{"formula": "AlRhO3", "sg": "P6_3/mmc", "xc": "r2SCAN", "cell volume per atom [Å³ per atom]": 10}
{"formula": "C14 Laves phase Na2Ba", "sg": "P63/mmc", "xc": "r2SCAN", "cell volume per atom [Å³ per atom]": 47, "observed": "volume 47.33 Å³/atom (diffraction)"}
{"formula": "Ba2BiInS5", "sg": "Cmc2_1", "xc": "r2SCAN+rVV10", "cell volume per atom [Å³ per atom]": 27, "observed": "volume 27.36 Å³/atom (293 K, diffraction)"}
{"formula": "PbC4O4 (lead squarate)", "sg": "I4/mcm", "xc": "r2SCAN+rVV10", "cell volume per atom [Å³ per atom]": 12}
{"formula": "C14 Laves phase KAu2", "sg": "P6_3/mmc", "xc": "r2SCAN", "cell volume per atom [Å³ per atom]": 23, "observed": "volume 22.34 Å³/atom (diffraction)"}
{"formula": "ZrHg", "sg": "P4/mmm", "xc": "r2SCAN", "cell volume per atom [Å³ per atom]": 21, "observed": "volume 20.65 Å³/atom (diffraction)"}
{"formula": "Cs4MgI6", "sg": "Im-3m", "xc": "r2SCAN+rVV10", "cell volume per atom [Å³ per atom]": 56}
{"formula": "InTe", "sg": "Fm-3m", "xc": "r2SCAN", "cell volume per atom [Å³ per atom]": 30, "observed": "volume 29.22 Å³/atom (diffraction)"}
{"formula": "VMo5B4", "sg": "P4/m", "xc": "r2SCAN", "cell volume per atom [Å³ per atom]": 11}
{"formula": "HoZnAsO", "sg": "R-3m", "xc": "r2SCAN+rVV10", "cell volume per atom [Å³ per atom]": 17}
{"formula": "SnSb4O12", "sg": "Pbcn", "xc": "r2SCAN", "cell volume per atom [Å³ per atom]": 16}
{"formula": "Mg2ZnAl3", "sg": "P63/mmc", "xc": "r2SCAN", "cell volume per atom [Å³ per atom]": 18}